Calculated properties

- Lu2Si2O7 (C2/m), (110) surface, 15.9 Å film: PW91 theoretical electronic band gap 4.19 eV; vs measured: bulk Lu2Si2O7 (C2/m): optical gap 7.15 eV (10 K, exciton peak in synchrotron VUV luminescence excitation)
- TaNbCo4 (F-43m, cubic): PBE a 6.719 angstrom
- TiCuAl4 (I4/mmm, tetragonal), silicon substitutional on aluminum (SiAl), 1 in every 16 substituted: PBEsol a 6.282 angstrom, cell parameter along the c axis 5.486 angstrom, average bond length at the dopant site (6 nearest neighbors) 2.633 angstrom, relative change in mean atomic volume -1.357 %
- Pt2SSe3 (C2/m): PBE+D3(BJ) a 20.22 angstrom, unit cell dimension b 3.725 angstrom, cell parameter along the c axis 6.442 angstrom, density ρ 9.519 g/cc, mean nearest-neighbour (NN) spacing 2.468 angstrom, cell angle beta (conventional cell) 108.6 °
- monoclinic ZrO2 (P21/c), (010) surface, 5.2 Å film: PBE mean nearest-neighbour (NN) spacing 1.981 angstrom, z_max − z_min of the slab's atomic positions 4.150 angstrom, min. internuclear distance 1.936 angstrom
- NaNCO (R3m), neutral N vacancy, 52-atom cell, from the pure elements: MACE-MPA-0 (machine-learned potential) formation energy E_f 2.11 eV
- TlBiS2 (R-3m, rhombohedral), neutral thallium monovacancy (VTl), 28-atom supercell, referenced to the pure elements: SCAN (remark: doubtful: it includes the strain energy of another functional's geometry) formation energy E_f 1.41 eV
- HfTiSi4 (Amm2, orthorhombic), gallium substitutional on silicon (GaSi) (site 3 of 4), Ga doping level: 12.5%: r²SCAN+rVV10 electronic DOS in a window of about ±0.4 eV centered on the Fermi energy 0.237 states/eV per atom
- α-NbPd3, (1 0 0) face, 7.8 Å thick film: PBE (remark: doubtful: it includes the strain energy of another functional's geometry) γ_surf 2.01 J m-2
- KO3Br (R3m, rhombohedral), (11-20) face, 6.0 Å thick film: PBE+D3(BJ) E_vac − E_VBM 6.78 eV
- CoIrSi2 (Pmn2_1, orthorhombic): MACE-MPA-0 (machine-learned potential) (remark: doubtful: it relaxed to a cell whose proportions differ from the given one's by over 8%) enthalpy of formation -0.61 eV per atom
- TaNbP2O10 (P4mm, tetragonal): PBE electron band mass 1.64 m0